First-principles data

PbLa2Se4 (space group I-42d) / hybrid DFT (HSE06) / computed VBM–CBM gap: 2.40 eV [experiment: PbLa2Se4 (I-43d): band gap = 1.26 eV (p-type)]
cubic Mg₇MnSc₁₆O₃₂ (space group P4̄3m) / r2SCAN0 / V/N: 11.8 Å^3/atom
tetragonal Hg₂Cd₂ZnTe₅ (space group I4̄m2) / r2SCANh / computed smallest valence-to-conduction band separation at the same k-point: 0.90 eV / ρ: 6.54 g/cm3 / energy relative to competing phases: 10 meV/atom
hexagonal Nb₃S₄ (space group P6₃/m), (101̄0) face / the study of adsorption in HSE06+D4 (starting from r2SCAN's structures) / hydrogen adsorption energy E_ads at the HSE06-D4 level: -1.22 eV
3R-niobium disulfide / r2SCAN+D4 / incompressibility: 48 GPa [experiment: bulk modulus = 57 GPa (3-layer polytype, powder X-ray diffraction in a diamond anvil cell to 14 GPa)]
rock salt zirconium monoboride, treated as non-magnetic / DFT (r2SCAN) / formation energy from the elements: -0.44 eV/atom
tetragonal Pd₆SnSb (space group P4/mmm), (201) face / DFT (r2SCAN) / work function: 4.74 eV
triclinic SrV₄O₁₀ (space group P1̄) / the spin-polarised Bethe-Salpeter equation (on G0W0's levels from HSE06) / lowest d-d exciton energy (BSE): 1.06 eV
YFe4Si2 (space group Pnnm), (110) surface, slab: large / learned potential, on a structure that it relaxed and DFT didn't / MLIP adsorption energy of S (MLIP-relaxed structure, no DFT relaxation): -2.62 eV
CuMg5O6 (space group C2/m) / DFT (r2SCAN) / largest site-resolved magnetic moment: 0.67 μB / spontaneous magnetization: 0.00 T / min(E_non-FM) − EFM: -5 meV per magnetic atom
monoclinic Ti₃O(PO₄)₃ (space group P2₁/m) / DFT (r2SCAN) / largest site-resolved magnetic moment: 0.63 μB / spontaneous magnetization: 0.00 T / min(E_non-FM) − EFM: -35 meV per magnetic atom
tetragonal KInSe₂ (space group I4̄2d) / r2SCAN+rVV10 / ρ: 4.11 g/cm3 / energy relative to competing phases: 52 meV/atom / atomization energy per atom: 3.30 eV/atom
Sr2Ga7Ge (space group P4mm) / r2SCAN+rVV10 / magnetization M: 0.00 μB per atom
Ba8HgNi7F32 (space group P1) / r2SCAN+U / shear modulus: 26 GPa / elastic modulus (E): 68 GPa
tetragonal AgInSiS₄ (space group I4̄) / DFT (r2SCAN) / incompressibility: 38 GPa
trechmannite (AgAsS₂), gap: HSE06, wavelength: 589, thickness: 500 / r2SCAN+rVV10 with independent particles and HSE06's gap, where absorption reaches 1 per μm (remark: by direct transitions alone, 0.22 eV above the indirect gap) / threshold energy hν for an absorption coefficient of 1 per micron: 2.38 eV
monoclinic ordered Sn₀.₅Ge₀.₅Te (space group Pm), interstitial Ag (Agᵢ) / a hydrogen-like model (on r2SCAN+rVV10's band mass) (remark: a hydrogen-like estimate) / DD-RSH-CAM donor transition level below the conduction band minimum: 0.00 eV / deepest defect level from the nearest band edge (DD-RSH-CAM): 0.00 eV
tetragonal Ba₃In₂O₅F₂ (space group I4/mmm) / r2SCAN+rVV10 / ρ: 6.38 g/cm3 / energy relative to competing phases: 10 meV/atom / atomization energy per atom: 5.18 eV/atom
stannite Cu2HgGeS4 (space group I-42m) / r2SCAN+rVV10 / elongation of the equilibrium morphology: 1 / flatness of the Wulff construction: 1.29 / weighted surface energy γ̄ (Wulff shape): 0.599 J/m² / ΔEf (5 nm particle): -0.281 eV/atom
Ca2NiPtP2 (space group Pmc21), interstitial Ag / DFT (r2SCAN) / binding energy of a single interstitial Ag atom: -1.73 eV / V(host + one Ag atom) − V(host): 13.2 Å^3 / total magnetic moment of the cell with one extra Ag atom relative to the pristine cell: 0.00 μB
L1₂-ordered Pt₃Ag, (111) face / DFT (r2SCAN) / E_surf: 1.44 J/m²
orthorhombic CsLuZnSe₃ (space group Cmcm) / r2SCAN+rVV10 / magnetization M: 0.00 μB per atom
Ta3Ge (space group I-4), (110) surface / DFT (r2SCAN) / E_surf: 2.20 J/m²
rhombohedral magnesium phosphate (space group R3̄m) / DFT (r2SCAN) / incompressibility: 146 GPa [experiment: Mg3(PO4)2 (chopinite (Mg-sarcopside), Mg3(PO4)2-II, P21/c): bulk modulus = 81.6 GPa (powder, 300 K, synchrotron energy-dispersive XRD)]